{"formula": "SnGeSi₆", "sg": "Pmm2", "case": "+3% shear strain between [010] and [001]", "xc": "GLLB-SC", "calculated smallest valence-to-conduction band gap at the same k-point [eV]": 0.590}
{"formula": "MgZnSSe", "sg": "Pmm2", "case": "at 1 GPa", "xc": "TASK", "calculated smallest valence-to-conduction band gap at the same k-point [eV]": 3.857}
{"formula": "gamma-Si3N4", "sg": "Fd-3m", "case": "+1.6% uniaxial strain along [001]", "xc": "M06", "calculated smallest valence-to-conduction band gap at the same k-point [eV]": 5.610, "expt.": "unstrained Si3N4 (Fd-3m): band gap 5.05 eV"}
{"formula": "Sr3Ca3SnS8", "sg": "R-3m", "xc": "TASK", "calculated smallest valence-to-conduction band gap at the same k-point [eV]": 2.204}
{"formula": "AgCu₂PS₄", "sg": "Pmn2₁", "case": "+1.6% uniaxial strain along [010]", "xc": "DFT-HSE06", "calculated smallest valence-to-conduction band gap at the same k-point [eV]": 2.562}
{"formula": "Hg₃CdTe₄", "sg": "P4̄3m", "xc": "Hartree-Fock", "calculated smallest valence-to-conduction band gap at the same k-point [eV]": 5.784}
{"formula": "Ca₃In₂O₆", "sg": "I4/mmm", "xc": "DD-RSH-CAM", "calculated smallest valence-to-conduction band gap at the same k-point [eV]": 4.713}
{"formula": "BaCdOSe", "sg": "P6₃mc", "case": "+1.5% biaxial strain in the (0001) plane", "xc": "DFT (LDA)", "calculated smallest valence-to-conduction band gap at the same k-point [eV]": 1.500}
{"formula": "scheelite-type BaMoO₄", "sg": "I4₁/a", "case": "+0.8% uniaxial strain along [100]", "xc": "DFT-r2SCAN", "calculated smallest valence-to-conduction band gap at the same k-point [eV]": 4.493, "expt.": "unstrained BaMoO4 (I41/a): band gap 4.43 eV (Urbach fit of absorption edge)"}
{"formula": "Al4NP3", "sg": "Amm2", "case": "+0.75% biaxial strain in the (001) plane", "xc": "DFT-HSE06", "calculated smallest valence-to-conduction band gap at the same k-point [eV]": 0.333}
{"formula": "NaAgF₆", "sg": "R3̄", "case": "-1% uniaxial strain along [1-100]", "xc": "v2-sregTM", "calculated smallest valence-to-conduction band gap at the same k-point [eV]": 1.812}
{"formula": "YAlO₃", "sg": "R3̄c", "case": "+2.4% biaxial strain in the (0001) plane, other dimensions held", "xc": "DFT-HSE06", "calculated smallest valence-to-conduction band gap at the same k-point [eV]": 6.541, "strain energy [meV atom⁻¹]": 19.24, "half-trace of the in-plane stress tensor (compression negative) [GPa]": 12.38}
{"formula": "RbScIn2I6", "sg": "R3", "case": "on the lattice of RbYIn2I6", "xc": "DFT-HSE06", "calculated smallest valence-to-conduction band gap at the same k-point [eV]": 2.819}
{"formula": "Sc₂S₂Te", "sg": "Immm", "case": "+4.5% biaxial strain in the (100) plane", "xc": "DFT-HSE06", "calculated smallest valence-to-conduction band gap at the same k-point [eV]": 2.064}
{"formula": "Cd₃ZnS₃Se", "sg": "P3m1", "xc": "DFT-HSE06", "calculated smallest valence-to-conduction band gap at the same k-point [eV]": 1.801}
{"formula": "zinc-blende AlAs", "case": "+1.2% shear strain between [001] and [110]", "xc": "DFT-PBEsol", "calculated smallest valence-to-conduction band gap at the same k-point [eV]": 1.815, "expt.": "unstrained AlAs (zincblende, F-43m): smallest direct gap 3.02 eV (300 K, earlier measurement quoted from literature)"}
{"formula": "ThTeF₂", "sg": "Pmmn", "case": "-2.4% uniaxial strain along [001]", "xc": "DFT-HSE06", "calculated smallest valence-to-conduction band gap at the same k-point [eV]": 2.169, "strain energy [meV atom⁻¹]": 2.989, "uniaxial tensile stress (negative in compression) [GPa]": -2.062}
{"formula": "Al₃PAsSb", "sg": "C222₁", "case": "at 1.5 GPa", "xc": "DFT-HSE06", "calculated smallest valence-to-conduction band gap at the same k-point [eV]": 1.815}
{"formula": "InAl3P3As", "sg": "Pmm2", "xc": "TASK", "calculated smallest valence-to-conduction band gap at the same k-point [eV]": 2.491}
{"formula": "Zn₃SeTe₂", "sg": "P6₃mc", "xc": "DFT-HSE06", "calculated smallest valence-to-conduction band gap at the same k-point [eV]": 1.556, "directional harmonic mean hole mass ⟨1/mh*⟩⁻¹ [mₑ]": 0.290}
{"formula": "Mg2CdZnTe4", "sg": "Amm2", "xc": "DD-RSH-CAM", "calculated smallest valence-to-conduction band gap at the same k-point [eV]": 2.731}
{"formula": "β-SiC", "case": "+1% biaxial strain in the (111) plane, other dimensions held", "xc": "CAM-B3LYP", "calculated smallest valence-to-conduction band gap at the same k-point [eV]": 9.048, "strain energy [meV atom⁻¹]": 3.865, "half-trace of the in-plane stress tensor (compression negative) [GPa]": 6.200, "expt.": "unstrained SiC (3C, F-43m): smallest direct gap 6.0 eV (298 K)"}
{"formula": "W2SeS2Te", "sg": "Cm", "case": "-0.5% uniaxial strain along [001]", "xc": "HSE12s", "calculated smallest valence-to-conduction band gap at the same k-point [eV]": 0.918}
{"formula": "Pb₃Sc₄O₉", "sg": "R3̄", "case": "on the lattice of Ba3Sc4O9", "xc": "EV93", "calculated smallest valence-to-conduction band gap at the same k-point [eV]": 2.766}